{"compound": "orthorhombic Sn₂CGe", "space_group": "No. 25", "method": "DFT (PBE)", "calculated band gap [eV]": 0.0}
{"compound": "tetragonal BaTiO3", "space_group": "P4mm", "system": "+1% uniaxial strain along [001], other dimensions held", "method": "GW (G₀W₀@LDA)", "calculated band gap [eV]": 3.4, "expt.": "unstrained BaTiO3 (P4mm): band gap = 3.3 eV"}
{"compound": "3R-MoSSe", "system": "-1% uniaxial strain along [11-20]", "method": "GFN1-xTB (tight binding)", "calculated band gap [eV]": 1.1, "expt.": "MoSSe (Janus 1H monolayer, P3m1): optical gap = 1.75 eV (monolayer, 77 K, photoluminescence)"}
{"compound": "orthorhombic Hf₂ZrTaO₈", "space_group": "No. 25", "system": "+0.5% biaxial strain in the (001) plane", "method": "DFT (PBEsol)", "calculated band gap [eV]": 0.0}
{"compound": "rhombohedral Li₂SbBiO₆", "space_group": "No. 146", "method": "HSE06 hybrid DFT", "calculated band gap [eV]": 3.2}
{"compound": "W₂S₃Se", "system": "nanosheet", "method": "DFT (PBEsol)", "calculated band gap [eV]": 1.8}
{"compound": "monoclinic Cd₆S₃Se₂Te", "space_group": "No. 8", "system": "+1% uniaxial strain along [100]", "method": "PBEsol+D3(BJ)", "calculated band gap [eV]": 0.3}
{"compound": "tetragonal RbAgS", "space_group": "No. 129", "method": "RPBE", "calculated band gap [eV]": 0.8}
{"compound": "monoclinic Ta₇NbC₂N₂", "space_group": "No. 6", "system": "-3.6% biaxial strain in the (010) plane", "method": "r²SCAN+SOC", "calculated band gap [eV]": 0.0}
{"compound": "tetragonal PbTiO3", "space_group": "P4mm", "method": "GW (G₀W₀@PBE)", "calculated band gap [eV]": 3.5}
{"compound": "tetragonal Ca₄PBiO", "space_group": "No. 107", "system": "+1% biaxial strain in the (100) plane", "method": "DFT (PBE)", "calculated band gap [eV]": 1.0}
{"compound": "trigonal HgZn₃Te₄", "space_group": "No. 156", "system": "+1.5% biaxial strain in the (11-20) plane", "method": "r2SCAN meta-GGA", "calculated band gap [eV]": 0.6}